Simulation summary

formula, space group, system, method, result, experiment
open-framework silicon (Si24), -, -, PET-MAD-S 1.6 (machine-learned potential), mean atomic volume 21.8 Å^3/atom, Si (Fd-3m): volume = 20.02 Å³/atom (diffraction)
BaPbZrSnO6, Pmm2, -, LDA, E_form -2.73 eV atom⁻¹, -
Hf3Nb2C5, C2/m, "neutral C vacancy (site 2 of 3), 30-atom cell", r2SCAN, electronic DOS in a window of about ±0.4 eV centered on the Fermi energy 0.277 states/eV per atom, -
lanthanum aluminate, Imma, "Zn_Al, 1 out of 8", PET-OMat-S (machine-learned potential), substitution energy E_sub 5.42 eV, -
titanium dioxide, P6222, -, revPBE, E_form -2.90 eV atom⁻¹, TiO2 (phase not stated): formation enthalpy = -944.7 kJ/mol (from enthalpy of combustion of the metal)
Sb2Se2Te, R3m, "sheet, 3 layers", PBE+D3(BJ), energy of cleavage 0.49 J/m2, -
Sn3Se4S2, P-1, -, PBE+D3(BJ), electron band mass 0.30 m_e, -
body-centered cubic barium, -, -, r2SCAN, mean atomic volume 64.9 Å^3/atom, "volume = 62.50 Å³/atom (5 K, diffraction)"